compound & space group & system & functional & result & observed \\
\hline
MnCr$_{2}$O$_{8}$ & P$\bar{3}$, trigonal & - & r2SCAN+U & incompressibility 20 GPa & - \\
hexagonal YGaO$_{3}$ & P6$_{3}$cm, hexagonal & - & strained cells' levels (r2SCAN, without spin-orbit coupling) & deformation potential Ξ of the conduction band 4.3 eV & - \\
La$_{2}$NiRhO$_{6}$ & P2$_{1}$/c, monoclinic & - & Meep, on r2SCAN with the gap of HSE06 & photomask dense-line image contrast 100 %; mask ΔBF between two pitches 13.6 nm & - \\
Ti$_{3}$InO & Pm$\bar{3}$m, cubic & - & r²SCAN & E$_{f}$ -1.25 eV atom⁻¹ & - \\
Ba$_{3}$O$_{2}$ & I4$_{1}$md, tetragonal & - & r2SCAN+rVV10 & mass per unit volume 4.04 g/cm^3; energy relative to the most stable decomposition products 84 meV per atom; cohesion energy 4.64 eV atom⁻¹; Fermi-level density of states 0.18 per eV per atom & - \\
SnSi3 & Pm-3m & - & time-dependent r2SCAN & energy of the dominant peak in the electron energy-loss spectrum from time-dependent DFT 16.2 eV & - \\
HfTi$_{3}$N & Pmn2$_{1}$, orthorhombic & - & r2SCAN+rVV10 & mass per unit volume 7.24 g/cm^3; energy relative to the most stable decomposition products 55 meV per atom; cohesion energy 6.12 eV atom⁻¹; Fermi-level density of states 0.58 per eV per atom & - \\
CdC$_{6}$O$_{2}$N$_{10}$H$_{8}$ & P2$_{1}$/c, monoclinic & - & r2SCAN+rVV10 & magnetic moment 0.00 μB/atom & - \\
Ba2SeO5 & Pnma & - & HSE06+D3 & magnetic moment 0.00 μB/atom & - \\
K2CaP2O6 & R-3m & - & r²SCAN & magnetic moment 0.00 μB/atom & - \\
B2 HfRu & Pm-3m & - & r²SCAN & mean atomic volume 16.9 Å^3/atom & volume = 16.77 Å³/atom (diffraction) \\
LiAgO & I4/mmm & temperature: 300 & HSE & highest principal lattice thermal conductivity at room temperature from the Peierls–Boltzmann equation with the HSE06 hybrid functional 5.25 W m-1 K-1; direction-averaged LTC in the isotopically pure limit at room temperature (phonon BTE at the HSE06 level) 4.48 W m-1 K-1; 4-phonon scattering normalised by total scattering for heat-transporting modes at room temperature (phonon Boltzmann equation, HSE06 hybrid DFT) 18.1 %; phonon mean-free-path at a normalised accumulated thermal conductivity of 0.5 at room temperature (Peierls–Boltzmann equation, HSE06) 38.4 nm; lattice thermal conductivity κ$_{a}$ at room temperature (Boltzmann transport, HSE06 hybrid functional) 4.05 W m-1 K-1; κ$_{ph}$,b (300 K, HSE06 BTE) 4.05 W m-1 K-1 & - \\
RaGa2O4 & P63 & - & Boltzmann equation in r2SCAN & proportion of κ$_{L}$ due to wave-like phonon tunnelling at room temperature (Boltzmann equation, r2SCAN) 50.25 %; mean relative phonon linewidth at room temperature (r2SCAN) 4.7 % & - \\
SrPd$_{2}$Zn$_{3}$ & P6/mmm, hexagonal & - & r²SCAN & resistivity ρ at 300 K 12.3 uOhm cm & - \\
Sr$_{2}$Ti$_{3}$O$_{8}$ & Cmm2, orthorhombic & - & r2SCANh & E$_{f}$ -3.42 eV atom⁻¹ & - \\
LiFe$_{6}$Ge$_{4}$(0001) surface & R$\bar{3}$m, rhombohedral & - & r²SCAN & E$_{surf}$ 1.36 J/m² & - \\